DFT results

## CrSb3Se6S2 [C2/m]
vdW-DF-C09 results
net magnetic moment μ: 0.15 Bohr magnetons per atom

## Ni3Co4 [#71], (110) face, 6.0-Å-thick slab
r2SCAN meta-GGA results
net magnetic moment μ: 1.39 Bohr magnetons per atom

## TaCo2Ni [R-3m], (0001) surface, 18.5 Å film
r2SCAN meta-GGA results
net magnetic moment μ: 0.27 Bohr magnetons per atom

## RhFeBaAs2 [#119], (100) face, 4.0-Å-thick slab
HSE12 results
net magnetic moment μ: 0.75 Bohr magnetons per atom

## In2Ti3 [#166], (10-11) face, 7.8-Å-thick slab
DFT (PBEsol) results
net magnetic moment μ: 0.25 Bohr magnetons per atom

## Zn12Ru3Fe [#38]
HSE06 hybrid DFT results
net magnetic moment μ: 0.25 Bohr magnetons per atom

## chromium selenide bromide [#59], two-dimensional crystal, 2L
HSE06 hybrid DFT results
net magnetic moment μ: 1.00 Bohr magnetons per atom

## Ga2CrSb2 [#72], (010) face, 17.5-Å-thick slab
DFT (PBEsol) results
net magnetic moment μ: 0.39 Bohr magnetons per atom

## Mn3GeC [#140]
DFT (PBEsol) results
remark: doubtful
net magnetic moment μ: 0.18 Bohr magnetons per atom

## Rh2SrO6 [#162], (11-20) face, 10.4-Å-thick slab
r2SCAN+D3(BJ)-ATM results
net magnetic moment μ: 0.22 Bohr magnetons per atom

## NiK2O2 [#139], (110) face, 11.1-Å-thick slab
PBEsol+U results
net magnetic moment μ: 0.40 Bohr magnetons per atom

## Al3AgFe2 [#123], (110) face, 8.1-Å-thick slab
r2SCAN meta-GGA results
net magnetic moment μ: 0.69 Bohr magnetons per atom

## Ga5Mn2, (100)-oriented film, ≈9-Å-thick layer
DFT (PBEsol) results
net magnetic moment μ: 0.67 Bohr magnetons per atom

## NiTi2O5 [Cmcm]
r2SCAN meta-GGA results
net magnetic moment μ: 0.25 Bohr magnetons per atom

## InCoSc2 [#123], (110) face, 6.7-Å-thick slab
DFT (PBEsol) results
net magnetic moment μ: 0.00 Bohr magnetons per atom

## Pt3Co [#221]
SCAN+rVV10 results
remark: doubtful: the run may have ended in a false, metastable or unconverged electronic or spin state
net magnetic moment μ: 0.80 Bohr magnetons per atom
experiment: saturation moment per atom = 0.7 μB